Computed values

KInClBr in No. 38 / optB88-vdW / atomic volume 31.7 A^3/atom
SrZn2Sb2 (strontium zinc antimonide) in No. 164, ε_[11-20] = +1.5%, uniaxial / SevenNet-l3i5 (machine-learned potential) / strain energy Es 0.928 meV per atom / axial stress under uniaxial loading (tensile positive) 0.697 GPa
CsCl-type PdIn / DFT-r2SCAN / bulk elastic modulus 133 GPa
In2TlGaTe4 (indium thallium gallium telluride) in No. 23, (100)-plane biaxial strain: -1.2% / DFT-PBEsol / atomic volume 29.2 A^3/atom
CuO (copper oxide) in No. 131, cell parameters taken from AgO / DFT-PBE / density of states within about 0.2 eV of the Fermi energy 0.616 states/eV per atom / mean Fermi velocity ⟨vF⟩ 2.765 10⁵ m/s
NaNbS2 (sodium niobium sulfide) in No. 194, (11-20)-plane biaxial strain: +3% / DFT-PBEsol / lattice constant a 3.440 angstrom / lattice parameter c 14.61 angstrom / mass density 4.083 g/cm^3 / mean nearest-neighbour (NN) spacing 2.587 angstrom / shortest Nb–X distance (X in the first shell) 2.491 angstrom / longest Nb–neighbour distance in the first coordination sphere 2.523 angstrom [expt.: unstrained NaNbS2 (P63/mmc): a = 3.366, c = 14.52 Å (diffraction)]
HfTiGe2O8 in No. 6 / DFT-PBEsol / shortest O–X distance (X in the first shell) 1.746 angstrom / longest O–neighbour distance in the first coordination sphere 2.372 angstrom
intermetallic Y2CoGa8 in No. 123, (110)-plane biaxial strain: +0.8% / DFT (LDA) / out-of-plane strain normal to (110) -0.478 %
CuAgTa2O6 (copper silver tantalum oxide) in No. 155 / DFT-PBEsol / hole conductivity effective mass (directional harmonic mean) 3.010 mₑ
W2Mo2BP in No. 4, ε_[100] = +1.5%, uniaxial / PET-MAD-S 1.6 (machine-learned potential) / strain energy Es 3.564 meV per atom / axial stress under uniaxial loading (tensile positive) 5.318 GPa
In4O4TeSe in No. 65 / DFT-r2SCAN / formation energy from the elements -1.11 eV per atom
intermetallic FePd2Pt in No. 47, ε_[010] = -0.8%, uniaxial / EAM (force field) / strain energy Es 0.314 meV per atom / axial stress under uniaxial loading (tensile positive) -0.895 GPa
C15 SrPd2, cell parameters taken from SrRh2 / DFT (LDA) / density of states within about 0.2 eV of the Fermi energy 0.480 states/eV per atom
ZrSi2O6 in No. 21, strained +3% in shear between [001] and [100] / PBE0@PBE / calculated band gap Eg 7.48 eV
ZrS2 (zirconium sulfide), nanosheet, uniaxial strain εxx = +1%, x ∥ shortest lattice vector / DFT-r2SCAN / strain energy Es 0.893 meV per atom / in-plane uniaxial stress (+ tensile, − compressive) 0.768 N/m
ordered Ge0.5Si0.5O2 in No. 65 / SevenNet-0 (machine-learned potential) / atomic volume 8.9 A^3/atom
Ga5AlN4P2 in No. 8, (001)-plane biaxial strain: -1% / DFT-PBE / atomic volume 14.1 A^3/atom
NaAgClBr in R3m / DFT-PBEsol / atomic volume 22.7 A^3/atom
intermetallic ZnLiAl in No. 99 / DFT-r2SCAN / density of states within about 0.2 eV of the Fermi energy 0.334 states/eV per atom / mean Fermi velocity ⟨vF⟩ 9.603 10⁵ m/s
In6AlAs4Sb3 in No. 160, (0001)-plane biaxial strain: +2% / DFT-PBEsol / atomic volume 31.5 A^3/atom
Ti2CO2 in No. 119 / DFT (LDA) / calculated band gap Eg 0.79 eV
γ-GaSe in R3m / PBE+D4 / formation energy from the elements -0.54 eV per atom [expt.: GaSe (phase not stated): formation enthalpy = -146.4 kJ/mol (298 K)]
Sr2InTaO6 (strontium indium tantalum oxide) in No. 87, cell parameters taken from Sr2GaTaO6 / DFT-PBEsol / wavenumber of the lowest-lying optical phonon at the Brillouin zone centre (negative if imaginary) -97.99 cm-1 / direction-averaged optical dielectric constant 4.446 / polarization-averaged long-wavelength refractive index 2.108 / linear birefringence (e-ray index minus o-ray index) 0.035
312 MAX phase Ti3C2Ge / DFT-PBEsol / lattice constant a 3.066 angstrom / lattice parameter c 17.72 angstrom / mass density 5.529 g/cm^3 / mean nearest-neighbour (NN) spacing 2.202 angstrom / shortest Ti–X distance (X in the first shell) 2.076 angstrom / longest Ti–neighbour distance in the first coordination sphere 2.178 angstrom [expt.: a = 3.077, c = 17.76 Å (Ti3SiC2 type), density = 5.55 g/cm³]
Zr2GeSiO8 in I-4 / DFT-PBE / lattice constant a 4.844 angstrom / lattice parameter c 10.66 angstrom / mass density 5.459 g/cm^3 / mean nearest-neighbour (NN) spacing 1.801 angstrom / shortest Zr–X distance (X in the first shell) 2.122 angstrom / longest Zr–neighbour distance in the first coordination sphere 2.340 angstrom
In2GaAlS6 (indium gallium aluminum sulfide) in No. 8 / MACE-MPA-0 (machine-learned potential) / bulk elastic modulus 54 GPa
B2NP in No. 8, +2.4% axial strain along [001] at fixed cross-section / GFN1-xTB (tight binding) / strain energy Es 9.205 meV per atom / axial stress under uniaxial loading (tensile positive) 12.20 GPa
beta-LiPb in No. 221 / DFT-PBE / lattice constant a 3.564 angstrom / mass density 7.852 g/cm^3 / mean nearest-neighbour (NN) spacing 3.087 angstrom [expt.: a = 3.529 Å (β, CsCl type, high-temperature form)]
Hf2WVO8 (hafnium tungsten vanadium oxide) in No. 65, (100)-plane biaxial strain: +1% / DFT (LDA) / density of states within about 0.4 eV of the Fermi energy 0.518 states/eV per atom / spin polarization near the Fermi level 47.60 % / maximum local spin moment 2.258 μ_B
SnSiGe2 in R3m, +2.4% biaxial strain in the (0001) plane / LAK / density of states within about 0.2 eV of the Fermi energy 0.028 states/eV per atom
Al6Se5S, nanosheet, in-plane εxx = εyy = +1% / DFT-PBEsol / mean nearest-neighbour (NN) spacing 2.416 angstrom / z_max − z_min of the atomic positions 4.943 angstrom / shortest S–X distance (X in the first shell) 2.337 angstrom / longest S–neighbour distance in the first coordination sphere 2.337 angstrom
wurtzite CdSe in P63mc, +2% uniaxial strain along [0001] / PET-OMAD-S+D3(BJ) (machine-learned potential) / strain energy Es 1.963 meV per atom / axial stress under uniaxial loading (tensile positive) 1.177 GPa